[r²SCAN] Tl3AsSe3 (R3m): computed Eg^dir = 1.000 eV; vs experiment: band gap = 1.3 eV
[DFT-LDA] ordered Sn₀.₇₅Ge₀.₂₅O₂ (P2, #3), uniaxial strain ε = +2% along [010]: computed Eg^dir = 1.168 eV
[GW (G0W0@LDA)] tetragonal barium metatitanate, (100)-plane biaxial strain: +1.5%: computed Eg^dir = 3.906 eV; vs experiment: unstrained BaTiO3 (tetragonal, P4mm): smallest direct gap = 3.13 eV (single crystal, 298 K, from k^2 extrapolation, optical absorption edge)
[GGA-PBE] Na₂ZnO₂ (P2₁/c, #14): computed Eg^dir = 1.471 eV
[HSE06@PBE] α-stannous sulfide (Pnma, #62): computed Eg^dir = 1.533 eV; vs experiment: smallest direct gap = 1.3 eV (alpha-SnS, orthorhombic Pnma, single crystal, 300 K, spectroscopic ellipsometry)
[GGA-PBEsol] SrPbSn₂O₆ (P4/mmm, #123): computed Eg^dir = 2.275 eV
[GFN1-xTB (tight binding)] BN (boron nitride) (P6̄m2, #187), (0001)-plane biaxial strain: -1.6%: computed Eg^dir = 4.100 eV; vs experiment: BN (hexagonal (layered), P63/mmc): smallest direct gap = 6.42 eV (film, 300 K, photocurrent excitation spectroscopy)
[PBE0@PBE] Bi₅Sb₃Te₁₂ (Pm, #6): computed Eg^dir = 1.726 eV